We ran PBE on Cr2FeS2Se2 (C2/m, no. 12) (under biaxial strain of -1.6% in the (001) plane) and found that its calculated VBM–CBM gap is 0.00 eV.

When Ba4Bi3 (I-43d) (-0.75% biaxial strain in the (111) plane) is calculated with PBEsol, the volume is 40.8 Å³ per atom. In experiments on unstrained Ba4Bi3 (I-43d), the volume is 41.94 Å³/atom (diffraction).

We ran r²SCAN on SnSi7 (Amm2, no. 38) and found that its volume is 21.7 Å³ per atom.

We ran BLYP+D3 on hexagonal GaP and found that its bulk modulus B0 is 71 GPa. Measurements on GaP (F-43m) find a bulk modulus of 88 GPa (293 K).

We ran PBE on AlIn2Sc4N7 (R3m, no. 160) (uniaxially strained by -1.5% along [0001]) and found that its volume is 11.4 Å³ per atom.

When CoNiSi2 (P21) is calculated with PET-OMat-S (machine-learned potential), the enthalpy of formation is -0.52 eV/atom.

When a sheet of SnNb2Se6 (on the lattice of SnNb2S6) is calculated with PBEsol, the mean NN distance is 2.593 Å, the thickness d from the bottommost to the topmost atom is 4.187 Å and the mean distance between the Se site and its first-shell neighbors is 2.829 Å.

We ran PET-OMAD-S+D3(BJ) (machine-learned potential) on Ga2SeS (P-6m2, no. 187) and found that its volume is 21.6 Å³ per atom.

We ran LDA on Al3BP4 (P-43m, no. 215) (remark: doubtful) and found that its static dielectric constant is 11.3.

We ran SevenNet-l3i5 (machine-learned potential) on Ge3SSeTe (P3m1, no. 156) (remark: doubtful: it relaxed to a cell whose proportions differ from the given one's by over 8%) and found that its wavenumber of the lowest-lying optical phonon at the Brillouin zone centre (negative if imaginary) is 33.12 cm⁻¹.

We ran PBE on Zr3HfO8 (P-42m, no. 111) and found that its volume is 11.5 Å³ per atom.

When Ga2In2P3Sb (Amm2, no. 38) is calculated with RPBE (remark: doubtful: it includes the strain energy of another functional's geometry), the enthalpy of formation is -0.20 eV/atom.

When ScZnAlO4 (R3m) (+0.75% biaxial strain in the (0001) plane) is calculated with LDA, the strain component in the direction normal to (0001) is -0.652 %.

We ran LDA on Cs2Pb2Cl3Br3 (Cm) and found that its wavenumber of the lowest-lying optical phonon at the Brillouin zone centre (negative if imaginary) is -27.66 cm⁻¹.

When NaNO2 (Imm2) (-1.2% biaxial strain in the (100) plane) is calculated with PBE0@PBE, the calculated minimum direct energy gap is 5.432 eV. When unstrained NaNO2 (Imm2) is measured, the optical gap is 3.14 eV (single crystal, 298 K, approximate, optical absorption edge).

When Sn2CuPd (P3m1, no. 156) is calculated with MACE-MPA-0 (machine-learned potential), the isotropic shear modulus μ (Hill approximation) is 22.98 GPa, the E_Hill is 63.00 GPa, the second-order elastic constant C11 is 101.7 GPa, the second-order elastic constant C12 is 79.84 GPa, the second-order elastic constant C13 is 57.30 GPa and the second-order elastic constant C33 is 140.3 GPa.

We ran MACE-MPA-0 (machine-learned potential) on InZn2Zr (P4/mmm, no. 123) and found that its enthalpy of formation is -0.30 eV/atom.

When AgTaS3 (R3c) is calculated with PBE, the bulk modulus B0 is 68 GPa.

When In4PAs2Sb (I-42m) is calculated with PBEsol, the second-order elastic constant C44 is 34.60 GPa, the Poisson's ratio (Hill) is 0.294, the Vickers hardness HV from an empirical formula is 3.907 GPa, the longitudinal acoustic velocity (polycrystalline average) is 4.033 km s⁻¹, the S-wave velocity of the polycrystalline material is 2.176 km s⁻¹ and the elastic Debye temperature θD is 235.6 K.

When hexagonal MoP is calculated with WC, the enthalpy of formation is -0.73 eV/atom.

We ran HSE06@PBE on BeBr2 (Ibam, no. 72) (uniaxially strained by +1.5% along [001]) and found that its calculated VBM–CBM gap is 6.48 eV.

When a sheet of Mg2GeBr6 is calculated with HSE06@PBE, the ionization energy is 6.91 eV.

We ran PBE on W2TaN3 (P-6m2, no. 187) and found that its volume is 10.5 Å³ per atom.

When rock-salt LaTe (Fm-3m, no. 225) is calculated with PBEsol, the density of states N(E) averaged over approximately EF ± 0.2 eV is 0.672 states/eV per atom and the mean magnitude of the group velocity on the Fermi surface is 6.604 10⁵ m/s.